Calculated properties

PBEsol predicts that LuSi<sub>2</sub>NbO<sub>8</sub> [I-4m2] (+1.5% biaxial strain parallel to (001)) has a lattice constant a of 6.691 Å, a lattice constant c of 5.878 Å, a density of 5.705 g/cm³, a mean distance to the nearest neighbour of 1.724 Å, a shortest distance from Lu to its first shell of neighbours of 2.193 Å and a longest distance from Lu to its first shell of neighbours of 2.311 Å.

PBEsol predicts that NiPtRu<sub>2</sub>Ge<sub>4</sub> [Pm] (-2% strain applied along the [100] axis) has a lattice constant a of 5.618 Å, a lattice constant b of 3.243 Å, a lattice constant c of 12.82 Å, a density of 10.61 g/cm³, a mean distance to the nearest neighbour of 2.425 Å and a shortest distance from Pt to its first shell of neighbours of 2.461 Å.

PBEsol predicts that ordered Sn<sub>2.5</sub>Ge<sub>0.5</sub>C<sub>2</sub> [R3m] (at 5 GPa) has a lattice constant a of 3.571 Å, a lattice constant c of 46.55 Å, a density of 6.923 g/cm³, a mean distance to the nearest neighbour of 2.202 Å and a mean distance from the Sn site to its first shell of neighbours of 2.172 Å.

PBEsol gives NbVO<sub>4</sub> [P2<sub>1</sub>] (+2% strain applied along the [100] axis) a lattice constant a of 5.638 Å, a lattice constant b of 4.638 Å, a lattice constant c of 5.576 Å, a density of 5.300 g/cm³, a mean distance to the nearest neighbour of 1.981 Å and a shortest distance from Nb to its first shell of neighbours of 1.982 Å.

When Pt2Si (I4/mmm) at ambient pressure is measured, the density is 16.268 g/cm³ (X-ray). r2SCAN predicts that Pt<sub>2</sub>Si (diplatinum silicide) [P6<sub>3</sub>/mmc] (at 6 GPa) has a lattice constant a of 4.034 Å, a lattice constant c of 6.181 Å, a density of 15.95 g/cm³, a mean distance to the nearest neighbour of 2.484 Å and a mean distance from the Pt site to its first shell of neighbours of 2.786 Å.

PBE gives MoTi<sub>2</sub>ZrN<sub>4</sub> [R3m] a lattice constant a of 3.081 Å, a lattice constant c of 30.23 Å, a density of 6.795 g/cm³, a mean distance to the nearest neighbour of 2.159 Å, a shortest distance from Zr to its first shell of neighbours of 2.242 Å and a longest distance from Zr to its first shell of neighbours of 2.249 Å.

PBE+D3(BJ) gives Mo2S2SeTe [P3m1] a lattice constant a of 3.258 Å, a lattice constant c of 12.61 Å, a density of 6.624 g/cm³, a mean distance to the nearest neighbour of 2.499 Å, a shortest distance from S to its first shell of neighbours of 2.425 Å and a longest distance from S to its first shell of neighbours of 2.427 Å.

PBEsol predicts that TaTiSr<sub>2</sub>O<sub>6</sub> [P4/mmm] (-0.75% biaxial strain parallel to (001)) has a lattice constant a of 3.937 Å, a lattice constant c of 7.970 Å, a density of 6.720 g/cm³, a mean distance to the nearest neighbour of 2.118 Å, a shortest distance from O to its first shell of neighbours of 1.969 Å and a longest distance from O to its first shell of neighbours of 1.993 Å.

As measured, NiK2As2 (Cmcm) has a = 6.606, b = 13.867, c = 5.745 Å (diffraction, on the paper's own axes). LDA predicts that NiK<sub>2</sub>As<sub>2</sub> [Cmcm] has a lattice constant a of 6.404 Å, a lattice constant b of 13.53 Å, a lattice constant c of 5.614 Å, a density of 3.917 g/cm³, a mean distance to the nearest neighbour of 2.672 Å and a shortest distance from K to its first shell of neighbours of 3.123 Å.

PBE+D3(BJ) gives SnPbI<sub>6</sub> [R3] a lattice constant a of 7.565 Å, a lattice constant c of 19.80 Å, a density of 5.521 g/cm³, a mean distance to the nearest neighbour of 2.947 Å, a shortest distance from Sn to its first shell of neighbours of 2.907 Å and a longest distance from Sn to its first shell of neighbours of 2.918 Å.

In experiments on Te (hcp), the density is 6240 kg/m³. PBE gives Te (tellurium) [Pm-3m] a lattice constant a of 3.199 Å, a density of 6.472 g/cm³, a mean distance to the nearest neighbour of 3.199 Å, a shortest distance from Te to its first shell of neighbours of 3.199 Å and a longest distance from Te to its first shell of neighbours of 3.199 Å.

PBE+D3(BJ) gives VBiS<sub>4</sub> [P-6m2] (-2.4% strain applied along the [1-100] axis) a lattice constant a of 3.357 Å, a lattice constant c of 12.09 Å, a density of 5.386 g/cm³, a mean distance to the nearest neighbour of 2.555 Å, a shortest distance from S to its first shell of neighbours of 2.397 Å and a longest distance from S to its first shell of neighbours of 2.717 Å.

PBEsol predicts that ordered In<sub>0.375</sub>Al<sub>0.625</sub>N [P3m1] (+3% strain applied along the [0001] axis) has a lattice constant a of 3.237 Å, a lattice constant c of 21.97 Å, a density of 4.924 g/cm³, a mean distance to the nearest neighbour of 1.960 Å, a shortest distance from In to its first shell of neighbours of 2.091 Å and a longest distance from In to its first shell of neighbours of 2.222 Å.

In experiments on GaSb (F-43m), a = 6.095 Å (diamond-like) and the density is 5.613 g/cm³ (cubic, 298 K). PBEsol predicts that GaSb (gallium(III) antimonide) has a lattice constant a of 6.108 Å, a density of 5.581 g/cm³, a mean distance to the nearest neighbour of 2.645 Å, a shortest distance from Ga to its first shell of neighbours of 2.645 Å and a longest distance from Ga to its first shell of neighbours of 2.645 Å.

r2SCAN gives Al<sub>3</sub>In<sub>3</sub>N<sub>4</sub>P<sub>2</sub> [P3m1] a lattice constant a of 3.522 Å, a lattice constant c of 17.84 Å, a density of 4.709 g/cm³, a mean distance to the nearest neighbour of 2.115 Å, a shortest distance from P to its first shell of neighbours of 2.263 Å and a longest distance from P to its first shell of neighbours of 2.418 Å.

PBE+U gives K2BaV4O12 [I-4] a lattice constant a of 8.136 Å and a lattice constant c of 10.72 Å.

rev-vdW-DF2 predicts that Ge2SSe [P21/m] has a lattice constant a of 4.359 Å, a lattice constant b of 3.786 Å, a lattice constant c of 10.74 Å, a density of 4.801 g/cm³, a mean distance to the nearest neighbour of 2.495 Å and a β of the conventional cell of 90.76 °.

PBEsol gives Ti<sub>2</sub>CaSrO<sub>6</sub> [I-42m] (+1.6% biaxial strain parallel to (001)) a lattice constant a of 5.499 Å, a lattice constant c of 7.735 Å, a density of 4.535 g/cm³, a mean distance to the nearest neighbour of 2.067 Å, a shortest distance from O to its first shell of neighbours of 1.934 Å and a longest distance from O to its first shell of neighbours of 1.974 Å.

PBE+U gives Ba2NiNbO6 [Fm-3m] a lattice constant a of 8.190 Å.

Experiment gives Ti2MgO4 (Fd-3m) a = 8.474 Å (spinel, normal spinel) and a density of 4.05 g/cm³ (spinel, pycnometry). PBEsol predicts that spinel Ti<sub>2</sub>MgO<sub>4</sub> has a lattice constant a of 8.428 Å, a density of 4.084 g/cm³ and a mean distance to the nearest neighbour of 1.974 Å.

Experiment gives GaP (F-43m) a = 5.45 Å (300 K) and a density of 4130 kg/m³ (cubic -43m). r2SCAN gives GaP (gallium(III) phosphide) a lattice constant a of 5.450 Å, a density of 4.131 g/cm³ and a mean distance to the nearest neighbour of 2.360 Å.

PBEsol predicts that InPt<sub>2</sub>YP [P4/nmm] has a lattice constant a of 4.374 Å, a lattice constant c of 10.00 Å, a density of 10.85 g/cm³ and a mean distance to the nearest neighbour of 2.629 Å.

PBEsol gives Sr2ScTaO6 [C2/c] a lattice constant a of 7.978 Å, a lattice constant b of 8.095 Å, a lattice constant c of 8.003 Å, a density of 6.389 g/cm³, a mean distance to the nearest neighbour of 2.114 Å and a β of the conventional cell of 90.02 °.

r2SCAN gives GeSi<sub>2</sub>C<sub>2</sub>Sn [Cm] a lattice constant a of 11.43 Å, a lattice constant b of 3.481 Å, a lattice constant c of 5.037 Å, a density of 4.946 g/cm³, a mean distance to the nearest neighbour of 2.021 Å and a β of the conventional cell of 114.6 °.